{"compound": "MnFe intermetallic", "space_group": "P4/nmm", "system": "biaxial ε_∥ = +0.75%, (001) plane", "method": "LDA", "magnetization M [μB/atom]": 1.44}
{"compound": "Zr2VRu3Si3 (zirconium vanadium ruthenium silicide)", "space_group": "Amm2", "method": "PBE", "magnetization M [μB/atom]": 0.14}
{"compound": "L12 Pt3Fe", "space_group": "Pm-3m", "experiment": "Pt3Fe (disordered, Fm-3m): saturation moment per atom 1 μB (disordered by plastic deformation, 24.9 at.% Fe)", "method": "MS2", "remark": "not the ground state", "magnetization M [μB/atom]": 1.10}
{"compound": "MnNbAs2", "space_group": "P-3m1", "system": "+2% biaxial strain in the (0001) plane, other dimensions held", "method": "r2SCAN", "magnetization M [μB/atom]": 0.86}
{"compound": "FeSb (iron antimonide)", "space_group": "Cmcm", "system": "biaxial ε_∥ = -0.8%, (001) plane", "method": "LDA", "magnetization M [μB/atom]": 0.00}
{"compound": "SmMn2Si2 (samarium manganese silicide)", "space_group": "I4/mmm", "method": "PBEsol", "magnetization M [μB/atom]": 1.79}
{"compound": "Fe3PdN (iron palladium nitride)", "space_group": "Pm-3m", "method": "PBEsol", "magnetization M [μB/atom]": 1.61}
{"compound": "FeCoPdMn intermetallic", "space_group": "Pmmm", "method": "PBEsol", "magnetization M [μB/atom]": 1.34}
{"compound": "Eu2SrP2O8", "space_group": "R-3m", "method": "PBEsol", "magnetization M [μB/atom]": 1.08}
{"compound": "KNaNiF4 (potassium sodium nickel fluoride)", "space_group": "Fmm2", "method": "PBEsol", "magnetization M [μB/atom]": 0.00}
{"compound": "MnCO3", "space_group": "R-3c", "system": "lattice parameters set to ZnCO3 values", "method": "SCAN", "magnetization M [μB/atom]": 1.00}
{"compound": "Heusler VCo2Si", "method": "LDA", "magnetization M [μB/atom]": 0.53}
{"compound": "Mn", "space_group": "I4/mmm", "method": "PBE", "magnetization M [μB/atom]": 0.00}
{"compound": "K4Mn3O6", "space_group": "P-1", "method": "r2SCAN", "magnetization M [μB/atom]": 0.00}
{"compound": "CuFeC2O6", "space_group": "R-3", "system": "biaxial ε_∥ = -2.25%, (0001) plane", "method": "PBE", "magnetization M [μB/atom]": 0.50}
{"compound": "GdMn6Sn6 intermetallic", "space_group": "P6/mmm", "experiment": "saturation moment per atom 0.4385 μB (2 K, saturation magnetization)", "method": "PBE+U", "magnetization M [μB/atom]": 0.45}
{"compound": "IrCo5 intermetallic", "space_group": "Amm2", "system": "biaxial ε_∥ = +1%, (100) plane", "method": "PBE", "magnetization M [μB/atom]": 1.39}
{"compound": "VTi2S2Se4", "space_group": "C2/m", "method": "PBE+D3(BJ)", "magnetization M [μB/atom]": 0.12}
{"compound": "LaCrGe3 (lanthanum chromium germanide)", "space_group": "P63/mmc", "system": "biaxial ε_∥ = +3%, (11-20) plane", "experiment": "unstrained LaCrGe3 (hexagonal, P63/mmc): saturation moment per atom 0.25 μB", "method": "PBEsol", "magnetization M [μB/atom]": 0.34}
{"compound": "MnCuV2O7 (manganese copper vanadium oxide)", "space_group": "C2", "method": "PBE", "magnetization M [μB/atom]": 0.36}
{"compound": "Sr2CoWS6", "space_group": "Fm-3m", "system": "at 2 GPa", "method": "rVV10", "magnetization M [μB/atom]": 0.11}
{"compound": "MnPtAs (manganese platinum arsenide)", "space_group": "F-43m", "system": "alternating spin-up and spin-down (111) planes", "method": "PBEsol", "magnetization M [μB/atom]": 0.00}
{"compound": "Sc2RuBiO6 (scandium ruthenium bismuth oxide)", "space_group": "R3", "system": "biaxial ε_∥ = -0.75%, (0001) plane", "method": "PBEsol", "remark": "doubtful: the smearing may have much effect on the result", "magnetization M [μB/atom]": 0.10}
{"compound": "MoVS4", "space_group": "P-6m2", "system": "+3% biaxial strain in the (0001) plane", "method": "rev-vdW-DF2", "magnetization M [μB/atom]": 0.13}